First-principles data

1. YLu3Pt4Sb4 (P-43m): LDA computed band gap 0.19 eV
2. zincblende GaAs, at 1.5 GPa: PBEsol Poisson's ratio (Hill average) 0.261, longitudinal speed of sound in a polycrystal 5.005 km/s, transverse speed of sound in a polycrystal 2.848 km/s, elastic Debye temperature 335.1 K [experiment: GaAs (F-43m) at ambient pressure: Poisson's ratio 0.25, longitudinal speed of sound 5.12 km/s, transverse speed of sound 3.35 km/s (300 K); GaAs (cubic, F-43m) at ambient pressure: Debye temperature 344 K]
3. BAlSb2 (R3m, no. 160): PBEsol bulk modulus 67 GPa
4. zincblende ZnS: MACE-MPA-0 (machine-learned potential) volume 20.2 Å³ per atom [experiment: volume 19.78 Å³/atom (diffraction)]
5. elpasolite Cs2AgBiBr6, at 6 GPa: r²SCAN volume 31.2 Å³ per atom
6. rhombohedral KNbO3, at 6 GPa: optB88-vdW volume 12.7 Å³ per atom [experiment: KNbO3 (P4mm) at ambient pressure: volume 12.98 Å³/atom (diffraction)]
7. ZrC2 (P6/mmm, no. 191): PET-OMat-S (machine-learned potential) formation energy 0.70 eV per atom
8. AlBAs2 (P-4m2, no. 115), +2% biaxial strain in the (001) plane: r²SCAN hole mass (harmonic mean over directions) 0.229 m_e, energy relative to the unstrained cell 7.707 meV/atom, mean in-plane stress, positive in tension 3.379 GPa
9. c-BP, +1% uniaxial strain along [111]: PBEsol on HSE06 bands + spin-orbit coupling electron mobility at 300 K (mean over directions) 1272 cm²/(V s), electron mobility at 300 K (along the stress) 1393 cm²/(V s), electron mobility at 300 K (across the stress, on average) 1212 cm²/(V s), hole mobility at 300 K (mean over directions) 1449 cm²/(V s), hole mobility at 300 K (along the stress) 703.1 cm²/(V s), hole mobility at 300 K (across the stress, on average) 1821 cm²/(V s) [experiment: unstrained BP (F-43m): electron mobility 40 cm²/(V s) (300 K); unstrained BP (zincblende, F-43m): hole mobility 500 cm²/(V s) (300 K, heavy holes)]
10. Li2RhGa (F-43m): PBEsol volume 12.9 Å³ per atom [experiment: volume 13.72 Å³/atom (diffraction)]
11. TaHfWC3 (I4mm, no. 107): PBEsol volume 11.0 Å³ per atom
12. La3YN (Pm-3m): MACE-MPA-0 (machine-learned potential) shear modulus (Hill average) 28.05 GPa, Young's modulus (Hill average) 70.55 GPa, elastic constant C11 73.78 GPa, elastic constant C12 35.82 GPa, elastic constant C44 36.45 GPa, Poisson's ratio (Hill average) 0.258